Computed values

Experiment gives AlCu (C2/m) a volume of 14.03 Å³/atom (diffraction). Calculations on AlCu (Cmmm) with HSE06 yield a cell volume per atom of 15.2 Å³ per atom. With r2SCAN, we obtain for CaAg2Te2 (P-3m1) an orientationally averaged effective hole mass (harmonic average) of 0.286 m_e, a GH of 15.94 GPa, an aggregate Young's modulus Y (VRH) of 42.91 GPa, an elastic stiffness c11 of 72.14 GPa and an elastic stiffness c12 of 35.41 GPa. With PBEsol, we obtain for Ti4WZn3 (P4/mmm) a cell volume per atom of 15.2 Å³ per atom. Calculations on InAgGeTe₃S (#1) with PBEsol (remark: doubtful) yield an orientationally averaged effective hole mass (harmonic average) of 0.243 m_e.